Task: estimate the r2SCAN+U result for MoO3 (R-3).
Answer: density ρ 4.42 g/cm^3 and formation energy with respect to competing phases 6 meV per atom
In the lab, MoO3 (orthorhombic, Pnma) shows a density of 4.69 g/cm³.

Task: estimate the r2SCAN+rVV10 result for La4Ga2O (I4/mmm).
Answer: shear modulus 25 GPa and Young's modulus of elasticity 65 GPa

Q: What does HSE06 give for P4O6S (P21/c)?
A: The calculated Eg^dir is 4.77 eV.

Q: What does r²SCAN give for Hf6In3C4 (P-6m2)?
A: The enthalpy of formation is -0.85 eV atom⁻¹.

Task: estimate the HSE06 with spin-orbit coupling where it matters, at 300 K result for Cd2BeTe3 (P21/c).
Answer: density of states effective mass of holes calculated with the HSE06 hybrid functional 0.64 m₀

Q: What does r²SCAN give for Ti4Ta2InC4Sb2 (P3m1) (nonmagnetic calculation)?
A: The atomic volume is 14.5 Å3/atom.

Q: What does HSE06 give for α-SrHPO4 (P-1)?
A: The atomic volume is 12.5 Å3/atom.

Task: estimate the r2SCAN+rVV10 result for Rb2ZnSe2 (Ibam).
Answer: density ρ 4.14 g/cm^3, formation energy with respect to competing phases -48 meV per atom and cohesive energy per atom 2.96 eV atom⁻¹

Q: What does G0W0 with the Bethe-Salpeter equation (from r2SCAN) give for TlHo2(AsO4)3 (Fddd) (remark: 4f levels left out)?
A: The calculated G0W0+BSE optical gap is 4.32 eV and the calculated excitonic binding energy entering the optical bandgap is 0.56 eV.

Q: What does r2SCAN+rVV10 give for Pt2Be (P-3m1)?
A: The calculated band gap is 0.00 eV.

Q: What does r²SCAN give for Zr5In7Ga5Sn3 (I4/m)?
A: The shear modulus is 40 GPa and the Young's modulus of elasticity is 104 GPa.

Q: What does r²SCAN give for CuAlSi2P4 (I-42m)?
A: The shear modulus is 62 GPa and the Young's modulus of elasticity is 155 GPa.

Task: estimate the r2SCAN+U result for the (010) facet of AuWSbO6 (C2/c) (on: cation) (remark: with the NH3 split).
Answer: energy of adsorption of NH3 at a metal or metalloid ion site -2.61 eV and cation-site adsorption energy of H2O relative to that of NH3 1.25 eV

Q: What does r²SCAN give for Co7Ir3 (Amm2)?
A: The density ρ is 13.59 g/cm^3, the formation energy with respect to competing phases is 53 meV per atom, the cohesive energy per atom is 5.39 eV atom⁻¹ and the density of states at the Fermi level is 0.92 per eV per atom.

Q: What does r²SCAN give for LaYMgTeSe3 (Pnma)?
A: The enthalpy of formation is -1.89 eV atom⁻¹.

Q: What does r2SCAN+D4 give for CuTe2I (P21/c)?
A: The atomic volume is 31.9 Å3/atom.
As measured, CuTe2I (P21/c) has a volume of 30.99 Å³/atom (diffraction).

Q: What does r²SCAN give for TiNi2Cd3 (Fd-3m)?
A: The atomic volume is 16.0 Å3/atom.

Task: estimate the r²SCAN result for PbZn(BO3)2 (P21/c).
Answer: density ρ 6.32 g/cm^3, formation energy with respect to competing phases 36 meV per atom and cohesive energy per atom 5.28 eV atom⁻¹

Q: What does r²SCAN give for CsNaLiAlO3 (Cc)?
A: The shear modulus is 24 GPa and the Young's modulus of elasticity is 62 GPa.

Q: What does r2SCAN+rVV10 give for the (10-10) facet of CoSn-type PtTl?
A: The vacuum work function is 3.99 eV.

Q: What does r2SCAN+rVV10 give for the (001) facet of GeNbSe (C2/m)?
A: The vacuum work function is 5.04 eV.

Task: estimate the r²SCAN result for Lu2ZrN3 (P63/mmc).
Answer: atomic volume 12.8 Å3/atom

Q: What does HSE06 give for Ba4Bi2S7 (R-3m)?
A: The calculated Eg^dir is 1.45 eV.

Task: estimate the a learned potential, on a structure that the potential relaxed and DFT didn't result for Ca13Ge7 (Pm-3n).
Answer: equilibrium volume V0 from ML force field relaxation only (no DFT relaxation) 31.87 Å3/atom, E_f (MLIP energy and geometry, not DFT-relaxed) -0.037 eV atom⁻¹ and energy relative to competing phases from a machine-learning potential, on a geometry optimized with the potential but not with DFT 616 meV per atom

Q: What does r²SCAN give for LuW2Mo (P4/nmm)?
A: The incompressibility is 140 GPa.

Task: estimate the r²SCAN result for Ca4ZnO5 (R-3m).
Answer: atomic volume 12.8 Å3/atom

Q: What does r²SCAN give for the (001) facet of (SF6)(F2) (C2/c)?
A: The ionization energy is 9.73 eV.

Task: estimate the r2SCAN+rVV10 result for the (110) facet of LiNiIn2 (Fm-3m) (nonmagnetic calculation).
Answer: vacuum work function 3.75 eV

Task: estimate the r2SCAN+D4 result for 1T-ZrS2 (P-3m1).
Answer: atomic volume 23.2 Å3/atom

Q: What does r²SCAN give for the (101) facet of NaSr15Ir8Ta8O48 (I-4)?
A: The surface formation energy is 1.57 J/m².

Q: What does r²SCAN give for Ca2ZnGe2O7 (P-421m)?
A: The enthalpy of formation is -2.36 eV atom⁻¹.

Q: What does SCAN give for Sr4Bi2O (P4/nmm)?
A: The atomic volume is 33.0 Å3/atom.